Compound & Symmetry & Case & Method & Remark & Result & measured \\
\hline
ordered Mg$_{0.5}$Cd$_{0.5}$ClBr & #8 & ultrathin sheet, 3 ML & PBE+D3(BJ) & - & mean nearest-neighbour (NN) spacing 2.598 angstrom; thickness d from the bottommost to the topmost atom 15.44 angstrom; average interlayer distance d 6.135 angstrom & - \\
(11$\bar{2}$0) Cd$_2$Hg$_2$S$_3$Se surface & P3m1, #156 & film thickness 6.4 Å & PBE & - & E$_{surf}$ 0.22 J/m2 & - \\
Sr$_2$CuAsO$_6$ & Fm$\bar{3}$m, #225 & - & PBE & - & D(E) averaged from about 0.4 eV below to about 0.4 eV above E$_F$ 0.550 states/eV per atom & - \\
Al$_4$TaNb$_3$O$_{16}$ & Immm, #71 & germanium replacing aluminum (site 1 of 2), 1 out of 4 & PBE & - & calculated maximum bandgap in the neighbourhood of the Fermi energy 0.902 eV; calculated HOMO-LUMO energy gap ΔE$_{HL}$ 0.000 eV & - \\
FeNi$_6$Sb & P4/mmm, #123 & neutral missing nickel atom (next to 4 Fe and 8 Ni), calculated in a cell of 32 atoms & MS2 & - & D(E) averaged from about 0.4 eV below to about 0.4 eV above E$_F$ 0.639 states/eV per atom; electron spin polarization in an energy window around E$_F$ -41.94 %; net spin magnetic moment per cell 23.41 Bohr magnetons; largest local spin magnetic moment μ$_{spin}$ 3.091 Bohr magnetons & - \\
RuAl2B6 & R-3m & neutral B-on-Al antisite, 36-atom cell & PBE & - & mean radial displacement of the defect's first coordination shell (positive outward) -0.047 angstrom; max. displacement of host atoms 0.554 angstrom & - \\
cubic strontium titanate & - & barium replacing strontium, 1 out of 8 & PBEsol & - & ΔE$_{sub}$ 0.33 eV & - \\
(001) S-phase MgCuAl$_2$ surface & - & film thickness 7.1 Å & PBEsol & - & work function Φ 4.03 eV & - \\
V2RhCoGe2 & Pmn21 & (100) surface, 5.6 Å film & vdW-DF-cx & - & D(E) averaged from about 0.2 eV below to about 0.2 eV above E$_F$ 1.015 states/eV per atom & - \\
4H-gallium selenide & - & 2D sheet, 3 monolayers & LDA & - & calculated lowest direct bandgap 1.281 eV & GaSe (P63mc): band gap 2.3 eV (film, 3 layers, 77 K, scanning tunnelling spectroscopy) \\
(110) PbGe surface & F$\bar{4}$3m, #216 & film thickness 11.4 Å & PBE & doubtful & D(E) averaged from about 0.2 eV below to about 0.2 eV above E$_F$ 0.266 states/eV per atom & - \\
(100) bct tin surface & I4/mmm, #139 & film thickness 7.9 Å & PET-OMAD-S (machine-learned potential) & - & E$_{surf}$ 0.59 J/m2 & Sn (I41/amd): mean surface energy 0.685 J/m² (in Sn vapour, wire stretching) \\
(010) TaNbSb$_2$ surface & Imm2, #44 & film thickness 7.5 Å & LDA & doubtful: it includes the strain energy of another functional's geometry & E$_{surf}$ 2.03 J/m2 & - \\
Si2CGe & P3m1 & neutral Ge vacancy (site 1 of 3), 36-atom cell & revPBE & - & D(E) averaged from about 0.4 eV below to about 0.4 eV above E$_F$ 0.175 states/eV per atom & - \\
TiTa & Cmmm, #65 & - & PBEsol & - & volume per atom 17.0 A^3/atom & - \\
TiSiO4 & Cmmm & - & MACE-MPA-0 (machine-learned potential) & - & compression modulus 248 GPa & - \\
CsKAgBiI$_4$Br$_2$ & I$\bar{4}$m2, #119 & - & PBEsol & - & density 4.846 g/cm^3; mean nearest-neighbour (NN) spacing 3.089 angstrom; lattice parameter a 8.418 angstrom; c lattice constant 11.18 angstrom; mean nearest-neighbour (NN) distance of bromine for a coordination number of 2 2.795 angstrom; mean nearest-neighbour (NN) distance of iodine for a coordination number of 2 2.976 angstrom & - \\
TiPtSi2 & Pmc21 & - & PBE & - & lattice parameter a 3.071 angstrom; cell length b 6.679 angstrom; c lattice constant 5.982 angstrom; density 8.097 g/cm^3; mean nearest-neighbour (NN) spacing 2.515 angstrom; smallest interatomic separation 2.459 angstrom & - \\
(001) CsCNO surface & Pnma, #62 & film thickness 11.2 Å & PBE+D4 & - & conduction band minimum below the vacuum level 1.11 eV & - \\
Cs$_2$PdBr$_4$ (cesium tetrabromopalladate(II)) & P4/mmm, #123 & tellurium replacing bromine, 1 out of 16 & PBEsol & - & net spin magnetic moment per cell 1 Bohr magnetons; largest local spin magnetic moment μ$_{spin}$ 0.411 Bohr magnetons & - \\
Ga$_2$AlInAs$_2$Bi$_2$ & Pm, #6 & - & PBE+D3 & - & volume per atom 29.3 A^3/atom & - \\
Pa$_3$Sb$_4$ & I$\bar{4}$3d, #220 & lanthanum replacing protactinium, 1 out of 12 & PBEsol & - & D(E) averaged from about 0.4 eV below to about 0.4 eV above E$_F$ 2.085 states/eV per atom & - \\
Sn$_2$SSe & P2$_1$/m, #11 & 2D sheet, 2 monolayers & rev-vdW-DF2 & - & energy of cleavage 0.50 J/m2 & - \\
Cd3ZnSe4 & P3m1 & (11-20) surface, 6.3 Å film & HSE06@PBE & - & conduction band minimum below the vacuum level 3.74 eV & - \\